Sc2TiSiO7 in Cm, no. 8, -3.6% equibiaxial strain in (001), other strain components zero by DFT (PBEsol) → calculated bandgap 4.15 eV
hexagonal BN, -2% isotropic strain within the (0001) plane by optB88-vdW → calculated bandgap 3.66 eV [observed: unstrained BN (hexagonal, P63/mmc): band gap = 6.4 eV (approximate)]
CdCl2 in R-3m, no. 166, uniaxially strained by +1% along [11-20] by HSE06@PBE → calculated bandgap 4.69 eV [observed: unstrained CdCl2 (R-3m): band gap = 6.4 eV (single crystal, near-normal-incidence reflectance)]
cuprite (Cu2O), +1.5% isotropic strain within the (001) plane by PBE0 → calculated bandgap 2.78 eV [observed: unstrained Cu2O (cubic, Pn-3m): band gap = 2.17 eV (298 K)]
ordered GaP0.75As0.25 in Amm2, no. 38, 3 GPa by PBE0@PBE → calculated bandgap 2.66 eV [observed: GaP0.75As0.25 (alloy, F-43m): band gap = 2.12 eV (300 K, indirect, single-crystal epitaxial film, optical measurement)]
TaV2ReS8 in P2/m by r2SCAN+rVV10 → calculated bandgap 0.00 eV
ordered Ge0.5Si0.5O2 in Cmmm, no. 65, +1% isotropic strain within the (001) plane by GW (G0W0@PBE) → calculated bandgap 5.20 eV
MgO, atomically thin sheet by hybrid DFT (HSE06) → calculated bandgap 4.90 eV